Calculated properties

## monoclinic Rb2FeCrBr6 in Cc, monoclinic
r2SCAN+U+rVV10 results
largest atomic moment: 3.57 μB
magnetisation: 0.00 T
lead of parallel spins over the best other order: -17 meV per magnetic atom

## orthorhombic LiNi2O4 in Imma, orthorhombic
r2SCAN+U results
largest atomic moment: 1.85 μB
magnetisation: 0.54 T
size of the spin polarisation at Fermi level: 100 %
lead of parallel spins over the best other order: 38 meV per magnetic atom

## monoclinic Cs3Mn5O12 in Pm, monoclinic
r2SCAN+U results
remark: the magnetic order is undecided
largest atomic moment: 3.33 μB
magnetisation: 0.00 T
lead of parallel spins over the best other order: -1.2 meV per magnetic atom

## tetragonal Li3MnP2 in I-42d, tetragonal
r2SCAN meta-GGA results
largest atomic moment: 3.75 μB
magnetisation: 0.48 T
size of the spin polarisation at Fermi level: 100 %
lead of parallel spins over the best other order: 68 meV per magnetic atom

## monoclinic Na2Co3S4 in Cm, monoclinic
r2SCAN meta-GGA results
largest atomic moment: 2.20 μB
magnetisation: 0.20 T
lead of parallel spins over the best other order: -49 meV per magnetic atom

## triclinic LiMnH2F6 in P1, triclinic
r2SCAN+rVV10 results
largest atomic moment: 3.16 μB
magnetisation: 0.00 T
lead of parallel spins over the best other order: -14 meV per magnetic atom

## rhombohedral CsCrSe2 in R-3m, rhombohedral
r2SCAN+rVV10 results
largest atomic moment: 3.02 μB
magnetisation: 0.00 T
lead of parallel spins over the best other order: -1 meV per magnetic atom

## tetragonal Na3Fe4Sb4 in I4mm, tetragonal
r2SCAN meta-GGA results
largest atomic moment: 3.02 μB
magnetisation: 0.00 T
size of the spin polarisation at Fermi level: 0.0 %
lead of parallel spins over the best other order: -158 meV per magnetic atom

## BaMnO2Cl in Cmcm
r2SCAN+U results
largest atomic moment: 3.22 μB
magnetisation: 0.00 T
lead of parallel spins over the best other order: -44.5 meV per magnetic atom

## triclinic V3TeBr7 in P1, triclinic
r2SCAN+U+rVV10 results
largest atomic moment: 2.03 μB
magnetisation: 0.23 T
lead of parallel spins over the best other order: 2 meV per magnetic atom

## orthorhombic CuNi2O3 in Cmcm, orthorhombic
r2SCAN+U results
largest atomic moment: 1.64 μB
magnetisation: 0.00 T

## triclinic K4CuF6 in P-1, triclinic
r2SCAN meta-GGA results
remark: the magnetic order is undecided
largest atomic moment: 0.75 μB
magnetisation: 0.06 T
lead of parallel spins over the best other order: 0.0 meV per magnetic atom

## Li2V(PO4)F2 in C2
r2SCAN+U results
remark: the magnetic order is undecided
largest atomic moment: 1.56 μB
magnetisation: 0.00 T
lead of parallel spins over the best other order: 0.0 meV per magnetic atom

## cubic KPbCrF6 in F-43m, cubic
r2SCAN+U results
remark: the magnetic order is undecided
largest atomic moment: 2.37 μB
magnetisation: 0.28 T
lead of parallel spins over the best other order: -0.3 meV per magnetic atom

## Fe2B2O5 in P-1
r2SCAN+U results
largest atomic moment: 3.43 μB
magnetisation: 0.00 T
lead of parallel spins over the best other order: -4 meV per magnetic atom

## monoclinic CrV2SbO8 in C2/m, monoclinic
HSE06 hybrid DFT results
largest atomic moment: 2.45 μB
magnetisation: 0.48 T
lead of parallel spins over the best other order: 5 meV per magnetic atom

## K2UCmO6 in I4/mmm
r2SCAN+U results
remark: the magnetic order is undecided
largest atomic moment: 5.43 μB
magnetisation: 0.00 T
lead of parallel spins over the best other order: 0.0 meV per magnetic atom

## orthorhombic FeNiB2 in Pmc21, orthorhombic
r2SCAN meta-GGA results
largest atomic moment: 1.96 μB
magnetisation: 0.00 T
size of the spin polarisation at Fermi level: 0.0 %
lead of parallel spins over the best other order: -38.3 meV per magnetic atom

## CoZn3 in Pm-3m
r2SCAN meta-GGA results
largest atomic moment: 1.52 μB
magnetisation: 0.00 T
size of the spin polarisation at Fermi level: 0.0 %
lead of parallel spins over the best other order: -8.9 meV per magnetic atom

## trigonal Co2IO6 in P312, trigonal
r2SCAN meta-GGA results
largest atomic moment: 2.59 μB
magnetisation: 0.00 T
lead of parallel spins over the best other order: -10 meV per magnetic atom

## tetragonal K2CuCl2F2 in I4/mmm, tetragonal
r2SCAN meta-GGA results
remark: the magnetic order is undecided
largest atomic moment: 0.68 μB
magnetisation: 0.09 T
size of the spin polarisation at Fermi level: 100 %
lead of parallel spins over the best other order: 0.0 meV per magnetic atom

## hexagonal MnCoP in P-62m, hexagonal
r2SCAN meta-GGA results
largest atomic moment: 3.15 μB
size of the spin polarisation at Fermi level: 49 %

## hexagonal HfZr2VAl3 in P-6m2, hexagonal
r2SCAN meta-GGA results
largest atomic moment: 2.08 μB
magnetisation: 0.10 T
size of the spin polarisation at Fermi level: 27 %
lead of parallel spins over the best other order: 22 meV per magnetic atom

## orthorhombic Ta4Co5Si3 in Amm2, orthorhombic
r2SCAN meta-GGA results
largest atomic moment: 0.14 μB
magnetisation: 0.06 T
size of the spin polarisation at Fermi level: 5 %
lead of parallel spins over the best other order: 4 meV per magnetic atom

## cubic Fe4Co3Si in Im-3m, cubic
r2SCAN meta-GGA results
largest atomic moment: 2.76 μB
magnetisation: 2.08 T
size of the spin polarisation at Fermi level: 57 %
lead of parallel spins over the best other order: 137 meV per magnetic atom

## orthorhombic Ni2PdO4 in Cmmm, orthorhombic
r2SCAN+U results
largest atomic moment: 1.68 μB
magnetisation: 0.00 T
lead of parallel spins over the best other order: -91 meV per magnetic atom

## monoclinic lithium manganese dioxide in C2/m, monoclinic
DFT (PBE) results
largest atomic moment: 3.03 μB
magnetisation: 0.00 T
lead of parallel spins over the best other order: -139 meV per magnetic atom
observed: LiMnO2 (Pmmn): ordered moment 3.69 μB (for Mn, 11 K, neutron powder diffraction)

## t-lithium iron dioxide in Pna21, orthorhombic
r2SCAN+U results
largest atomic moment: 3.71 μB
magnetisation: 0.00 T
lead of parallel spins over the best other order: -252 meV per magnetic atom
observed: LiFeO2 (tetragonal, I41/amd): ordered moment 4.5 μB (for Fe, 77 K)

## orthorhombic GdMg4Pt3 in Immm, orthorhombic
r2SCAN meta-GGA results
remark: the magnetic order is undecided
largest atomic moment: 7.06 μB
magnetisation: 0.00 T
size of the spin polarisation at Fermi level: 0.0 %

## rhombohedral YbOCl (ytterbium oxide chloride) in R-3m, rhombohedral
r2SCAN+rVV10 results
remark: the magnetic order is undecided
largest atomic moment: 0.92 μB
magnetisation: 0.21 T
lead of parallel spins over the best other order: 0.0 meV per magnetic atom
observed: saturation moment per atom 0.5333 μB (layered trigonal R-3m, single crystal, in a saturating field, along c, 1.8 K, vibrating sample magnetometry)

## delta-TiH2 in Fm-3m
r2SCAN meta-GGA results
remark: the magnetic order is undecided
largest atomic moment: 0.14 μB
magnetisation: 0.12 T
size of the spin polarisation at Fermi level: 11 %
lead of parallel spins over the best other order: 2 meV per magnetic atom

## tetragonal TiV4PdSb2 in P-4m2, tetragonal
r2SCAN meta-GGA results
largest atomic moment: 1.36 μB
magnetisation: 0.00 T
size of the spin polarisation at Fermi level: 0.0 %
lead of parallel spins over the best other order: -52 meV per magnetic atom